Computed values

| Formula | Symmetry | measured | Method | Shear modulus of elasticity [GPa] | Young's modulus (Y) [GPa] |
|---|---|---|---|---|---|
| Ag4SnSe5 | P-1 | - | r²SCAN+rVV10 | 8 | 22 |
| Co2 Ga1 Sn1 | Fm-3m, No. 225 | - | r2SCAN meta-GGA | 56 | 151 |
| zinc telluride (ZnTe) | F-43m, No. 216 | shear modulus 23.4 GPa, Young's modulus 64 GPa (zincblende, isotropic polycrystal average) | r²SCAN+rVV10 | 25 | 65 |
| Cl6 Li3 Sc1 | C2, No. 5 | - | r2SCAN meta-GGA | 14 | 34 |
| B1 Fe1 Si1 | Cmcm, No. 63 | - | r2SCAN meta-GGA | 88 | 223 |
| In1 Rh1 Th1 | P-62m, No. 189 | - | r2SCAN meta-GGA | 36 | 97 |
| Cu2 Se3 Zr1 | C2/m, No. 12 | - | r2SCAN meta-GGA | 24 | 63 |
| InAl2N3 | P63mc | - | r2SCAN meta-GGA | 93 | 238 |
| N4 Sc3 Ti1 | R-3m, No. 166 | - | r2SCAN meta-GGA | 182 | 432 |
| O1 Sc4 Zr1 | C2/c, No. 15 | - | r²SCAN+rVV10 | 48 | 122 |
| B3 Fe1 Ta1 | Cmcm, No. 63 | - | r2SCAN meta-GGA | 213 | 505 |
| KLa2Te3 | P-3m1 | - | r²SCAN+rVV10 | 20 | 51 |
| Co2Si-type dinickel germanide | - | - | DFT-LDA | 50 | 140 |
| glaserite-type Rb3NaRu2O8 | - | - | r2SCAN meta-GGA | 17 | 43 |
| N1 Ti4 Zr1 | C2/c, No. 15 | - | DFT (PBEsol) | 63 | 163 |
| Fe1 Ni2 O6 Sb1 | R3, No. 146 | - | r²SCAN+U | 93 | 241 |